First-principles data

HSE06 predicts that YNbO₂(TeO₃)₂ [Cmce] has a theoretical minimum direct band gap of 4.08 eV, a theoretical SOC-corrected band gap of 3.99 eV and a theoretical smallest same-k valence-to-conduction gap with SOC of 4.07 eV.
HSE06 gives C₂₀H₁₆N₄O₁₆Yb₂ [P1̄] a theoretical minimum direct band gap of 3.37 eV.
r2SCAN+rVV10 gives C₁₆H₁₂BrNO₂ [P1̄] a theoretical minimum direct band gap of 3.06 eV.
HSE06 gives CrVMo₂O₆ [R3] a theoretical minimum direct band gap of 2.05 eV.
HSE06 predicts that MgInAlF₆ [P312] has a theoretical minimum direct band gap of 5.12 eV and a theoretical SOC-corrected band gap of 4.93 eV.
HSE06 predicts that sodium hexachloropalladate(IV) [R3̄] has a theoretical minimum direct band gap of 2.82 eV and a theoretical SOC-corrected band gap of 2.53 eV.
HSE06 predicts that Rb₂SnW₃O₁₂ [C2] has a theoretical minimum direct band gap of 4.46 eV, a theoretical SOC-corrected band gap of 4.37 eV and a theoretical smallest same-k valence-to-conduction gap with SOC of 4.39 eV.
HSE06 predicts that C20H16Cl2N2O4Zn2 [P-1] has a theoretical minimum direct band gap of 4.48 eV and a theoretical SOC-corrected band gap of 4.46 eV.
HSE06 gives RbSb [P2₁/c] a theoretical minimum direct band gap of 1.23 eV, a theoretical SOC-corrected band gap of 1.14 eV and a theoretical smallest same-k valence-to-conduction gap with SOC of 1.17 eV. As measured, RbSb (P212121) has a band gap of 0.88 eV.
HSE06 gives Li₃ZrCl₇ [Cm] a theoretical minimum direct band gap of 4.61 eV and a theoretical SOC-corrected band gap of 4.60 eV.
HSE06 predicts that CsLi₂I₃ [P4̄m2] has a theoretical minimum direct band gap of 5.15 eV, a theoretical SOC-corrected band gap of 4.82 eV and a theoretical smallest same-k valence-to-conduction gap with SOC of 4.82 eV.
HSE06 gives C₁₃H₂₀O₆S [P1̄] a theoretical minimum direct band gap of 6.54 eV and a theoretical SOC-corrected band gap of 6.53 eV.
HSE06 gives Ca₂CuScO₃Se [P4/nmm] a theoretical minimum direct band gap of 2.60 eV and a theoretical SOC-corrected band gap of 2.56 eV.
HSE06 predicts that rubidium hexafluorozirconate [P3̄m1] has a theoretical minimum direct band gap of 9.14 eV and a theoretical SOC-corrected band gap of 9.13 eV.
HSE06 predicts that Cu₃NiBr₈ [C2/m] has a theoretical minimum direct band gap of 1.76 eV.
HSE06 gives Ga₂SbS₄ [I4/m] a theoretical minimum direct band gap of 1.78 eV and a theoretical SOC-corrected band gap of 1.74 eV.
HSE06 gives barium stannate [P2₁/c] a theoretical minimum direct band gap of 4.10 eV, a theoretical SOC-corrected band gap of 4.09 eV and a theoretical smallest same-k valence-to-conduction gap with SOC of 4.09 eV. When BaSnO3 (cubic perovskite, Pm-3m) is measured, the smallest direct gap is 3.57 eV (single crystal, 300 K, STEM-EELS). When BaSnO3 (perovskite, Pm-3m) is measured, the band gap is 3.1 eV.
HSE06 gives CaCrTi(PO4)3 [R3c] a theoretical minimum direct band gap of 3.94 eV.
HSE06 predicts that antimony pentafluoride [C2/c] has a theoretical minimum direct band gap of 6.44 eV, a theoretical SOC-corrected band gap of 6.31 eV and a theoretical smallest same-k valence-to-conduction gap with SOC of 6.45 eV.
HSE06 gives Fr2SeBr4 [I4/mmm] a theoretical minimum direct band gap of 2.97 eV, a theoretical SOC-corrected band gap of 2.91 eV and a theoretical smallest same-k valence-to-conduction gap with SOC of 2.95 eV.
HSE06 predicts that NaPdInF6 [P-31c] has a theoretical minimum direct band gap of 4.65 eV.
r2SCAN+rVV10 gives K₂ZnSnTe₄ [I4̄2m] a theoretical minimum direct band gap of 1.14 eV and a theoretical SOC-corrected band gap of 0.74 eV.
HSE06 predicts that germanium [P4₂/mnm] has a theoretical minimum direct band gap of 1.56 eV and a theoretical SOC-corrected band gap of 1.55 eV.
HSE06 gives (NH₄)₄P₂O₇ [C2/c] a theoretical minimum direct band gap of 6.64 eV and a theoretical SOC-corrected band gap of 6.55 eV.
HSE06 gives C8H5FeNO2S [P21/m] a theoretical minimum direct band gap of 4.08 eV and a theoretical SOC-corrected band gap of 4.08 eV.
r2SCAN+rVV10 gives (NH₄)₂HgCl₄·H₂O [Pbam] a theoretical minimum direct band gap of 3.13 eV and a theoretical SOC-corrected band gap of 3.09 eV.
HSE06 predicts that Sr₃BN₃ [P4/mmm] has a theoretical minimum direct band gap of 1.34 eV and a theoretical SOC-corrected band gap of 1.30 eV.
r²SCAN gives Sc₂NiPtAs₂ [Pm] a theoretical minimum direct band gap of 0.56 eV and a theoretical SOC-corrected band gap of 0.26 eV.
r2SCAN+rVV10 gives Tl3BSeS2 [P21/m] a theoretical minimum direct band gap of 1.42 eV and a theoretical SOC-corrected band gap of 1.07 eV.
HSE06 predicts that DyPSeS₃ [P1̄] (remark: 4f levels left out) has a theoretical minimum direct band gap of 2.92 eV.
r2SCAN+U+rVV10 predicts that Cs3LiCr2Br9 [P-3m1] has a theoretical minimum direct band gap of 0.25 eV.
HSE06 predicts that CsPuCl5 [C2/c] has a theoretical minimum direct band gap of 2.52 eV.